Q: What does PET-OMat-S+D3(BJ) (machine-learned potential) give for InGa3S4 (P3m1)?
A: The shear modulus (Hill average) is 20.57 GPa, the Young's modulus (Hill average) is 51.01 GPa, the elastic constant C11 is 100.1 GPa, the elastic constant C12 is 28.18 GPa, the elastic constant C13 is 10.67 GPa and the elastic constant C33 is 36.58 GPa.

Q: What does DFT (LDA) give for tetragonal ScMgSe2I (I-4m2) (remark: without LO-TO splitting)?
A: The highest zone-center phonon frequency is 313 cm⁻¹.

Q: What does DFT (LDA) give for orthorhombic ordered Hf0.5Zr0.5SiO4 (Pmm2) (lattice fixed to that of HfZrTi2O8)?
A: The mean electron effective mass is 0.29 electron masses.

Q: What does DFT (LDA) give for 4H-Ge (P63/mmc) (+2% biaxial strain in the (0001) plane)?
A: The volume is 22.5 Å³ per atom.
When unstrained Ge (Fd-3m) is measured, the volume is 22.63 Å³/atom (298 K, diffraction).

Task: estimate the PET-OMat-S (machine-learned potential) result for rhombohedral ordered CdSn0.5Si0.5O3 (R3) (-3.6% (10-10) biaxial strain).
Answer: energy relative to the unstrained cell 23.56 meV/atom and mean in-plane stress, positive in tension -8.922 GPa

Q: What does Stillinger-Weber (force field) give for Cd5S2SeTe2 (I-4m2)?
A: The shear modulus (Hill average) is 26.93 GPa, the Young's modulus (Hill average) is 68.45 GPa, the elastic constant C11 is 82.28 GPa, the elastic constant C12 is 27.17 GPa, the elastic constant C13 is 36.84 GPa and the elastic constant C33 is 82.34 GPa.

Task: estimate the DFT (PBEsol) result for orthorhombic ordered Si3.5Ge1.5C2 (Imm2) (-2.4% (001) biaxial strain) (remark: doubtful).
Answer: energy relative to the unstrained cell 12.14 meV/atom

Q: What does EAM (force field) give for FePtNi6 (P4/mmm) (+3% uniaxial strain along [100])?
A: The volume is 11.3 Å³ per atom.

Task: estimate the MACE-MPA-0+D3(BJ) (machine-learned potential) result for tetragonal ordered PbZr0.5Ti0.5O3 (P4/mmm) (remark: without LO-TO splitting).
Answer: highest zone-center phonon frequency 738 cm⁻¹

Task: estimate the WC result for MnN (I-4m2) (+1.5% biaxial strain in the (001) plane).
Answer: density of states within about 0.4 eV of the Fermi level 0.858 states/eV per atom and largest spin moment on one atom 1.453 μB
In the lab, unstrained MnN (theta-MnN, tetragonally distorted NaCl type, I4/mmm) shows an ordered moment of 3.3 μB (for Mn, 300 K, neutron powder diffraction).

Q: What does PET-OMAD-S (machine-learned potential) give for trigonal AlIn5P5As (P3m1) (ε_[1-100] = +2.4%, uniaxial)?
A: The volume is 25.2 Å³ per atom.

Task: estimate the DFT (r2SCAN) result for R8 silicon (ε_[0001] = +0.5%, uniaxial).
Answer: volume 18.3 Å³ per atom
In the lab, unstrained Si (Fd-3m) shows a volume of 20.02 Å³/atom (298 K, diffraction).

Q: What does SevenNet-l3i5+D3(BJ) (machine-learned potential) give for trigonal Al3NP2 (P3m1) (-1.5% (0001) biaxial strain)?
A: The lowest optical phonon at the zone centre (negative if imaginary) is 70.06 cm⁻¹.

Q: What does DFT (LDA) give for cubic titanium dioxide (Fd-3m) (+0.75% (001) biaxial strain)?
A: The lowest optical phonon at the zone centre (negative if imaginary) is 31.27 cm⁻¹, the mean electronic relative permittivity is 3.250, the long-wavelength refractive index (mean over directions) is 1.803 and the birefringence (extraordinary less ordinary index) is -0.017.
As measured, unstrained TiO2 (orthorhombic) has a refractive index of 2.586 (293 K). As measured, unstrained TiO2 (rutile, P42/mnm) has an electronic permittivity of 7 (single crystal, direction not clearly stated) and a size of the birefringence of 0.287 (at 589 nm).

Task: estimate the DFT (r2SCAN) result for 4H-zinc sulfide (input structure: variant 1 in space group P63mc) (remark: doubtful: it includes the strain energy of another functional's geometry).
Answer: energy relative to the wurtzite structure -1.11 meV/atom

Task: estimate the DFT (PBEsol) result for monoclinic NbTaScLuO8 (P2).
Answer: shortest distance from Lu to its first shell of neighbours 2.144 Å and longest distance from Lu to its first shell of neighbours 2.287 Å